First-principles data

- NaS (Immm): DFT (r2SCAN) average volume per atom 23.1 Å^3/atom; vs lab value: NaS (R-3m): volume 26.23 Å³/atom (diffraction)
- HfV2O4 (I4_1/amd): DFT-PBEsol lowest zone-centre optic mode frequency (negative when imaginary) -119.9 cm^-1
- BeHgSi2P4 (I-4): DFT (r2SCAN) (remark: without LO-TO splitting) ω_max(Γ) 524 cm^-1
- In2Al3N4Sb (R3m): SevenNet-l3i5 (machine-learned potential) (remark: doubtful: it relaxed to a cell whose proportions differ from the given one's by over 8%) E_f -0.32 eV per atom
- BeZn3S4 (I-42m): MACE-MPA-0 (machine-learned potential) E_f -0.87 eV per atom
- SrMg2PtPb (Fmm2): PET-MAD-S 1.6 (machine-learned potential) average volume per atom 25.2 Å^3/atom
- Ga4PN3 (R3m): DFT (r2SCAN) E_f -0.40 eV per atom
- ordered Mg0.25Zn0.75S0.5Te0.5 (R3m): DFT-PBEsol calculated minimum vertical band gap 0.378 eV